crystal & symmetry & case & theory & remark & result & measured \\
\hline
MoSSe & - & sheet, two layers, turned 180°, S over a hollow & DFT-LDA & - & binding energy of the two layers 0.270 J/m² & - \\
VTeSe & - & sheet, two layers, parallel, Se over Te & DFT (PBE) & doubtful & work function 4.74 eV & - \\
MoSe$_2$ & - & sheet, 2L, θ = 180°, Se-over-hollow registry & HSE06@PBE & - & ionization energy 5.23 eV & - \\
HfFeNi & P-4m2 & 2 + 2 superlattice & MACE-MPA-0 (machine-learned potential) & - & shear modulus (Hill average) 70.07 GPa; Young's modulus (Hill average) 184.8 GPa; Poisson's ratio (Hill average) 0.319; longitudinal speed of sound in a polycrystal 4.776 km/s; transverse speed of sound in a polycrystal 2.464 km/s; elastic Debye temperature 340.4 K & - \\
CdAlGaS$_4$ & P2, No. 3 & 2/2 SL & DFT (PBE) & doubtful & hole mass (harmonic mean over directions) 1.411 m_e & - \\
HfTiTa$_2$Nb$_2$C$_6$ & P3m1, No. 156 & 1/1 SL & revPBE & doubtful: it includes the strain energy of another functional's geometry & energy of formation -0.75 eV/atom & - \\
Zn4TeSeS2 & P-4m2 & 1 + 1 superlattice & DFT (PBE) & - & theoretical band gap 0.99 eV & - \\
TiMoSi$_2$ & P$\bar{6}$m2, No. 187 & - & PET-OMAD-S (machine-learned potential) & - & elastic constant C44 159.1 GPa; highest zone-centre vibration of the computed cell 435.2 cm⁻¹; Poisson's ratio (Hill average) 0.316; longitudinal speed of sound in a polycrystal 6.582 km/s; transverse speed of sound in a polycrystal 3.416 km/s; elastic Debye temperature 465.7 K & - \\
bcc Cr & - & - & r2SCAN meta-GGA & - & volume 11.2 Å³/atom & volume 11.99 Å³/atom (diffraction) \\
SbAsS$_2$I$_2$ & Pmc2$_1$, No. 26 & 4/4 SL & PET-OMat-S+D3(BJ) (machine-learned potential) & - & volume 27.8 Å³/atom & - \\
PtSeTe & - & sheet, two layers, turned 180°, Te over Se & PBE+D3(BJ) & - & binding energy of the two layers 0.287 J/m² & - \\
WS$_2$ & - & sheet & revPBE & - & electron affinity 3.66 eV & - \\